Simulation summary

Formula; Symmetry; Case; Theory; Remark; Volume [Å³ per atom]; expt.
monoclinic CoNiCu4Al4; Cm; at 1.5 GPa; DFT-r2SCAN; -; 12.8; -
orthorhombic NbMo3C4; Fmm2; -; DFT-r2SCAN; -; 10.6; -
cubic GeFe2O4; Fd-3m; -; PET-OMat-S (machine-learned potential); -; 11.1; volume = 10.63 Å³/atom (diffraction)
UCuGe; P-6m2; -; DFT-PBEsol; -; 18.3; -
cubic CrCo2Ge; Fm-3m; -3% biaxial strain in the (110) plane; MS2; -; 11.0; -
cubic Fe3Pt; Pm-3n; spins parallel; DFT-r2SCAN; -; 13.2; Fe3Pt (Pm-3m): volume = 12.97 Å³/atom (diffraction)
monoclinic SbSeCl; C2; -; rVV10; -; 29.4; -
monoclinic TlZn2I5; C2; -; AM05; -; 44.6; -
trigonal Zr6C; P-31m; -; DFT-HSE06; -; 21.2; -
tetragonal CaCuFeP2; I-4m2; -; vdW-DF2; "not the ground state; doubtful: it relaxed to a cell whose proportions differ from the given one's by over 8%"; 17.6; -
monoclinic HfZr2TaSe8; P2/m; +0.8% uniaxial strain along [100]; r²SCAN+D3(BJ); -; 24.5; -
rhombohedral Pb2CdSnTe4; R3m; -0.5% uniaxial strain along [0001]; DFT-PBEsol; -; 31.1; -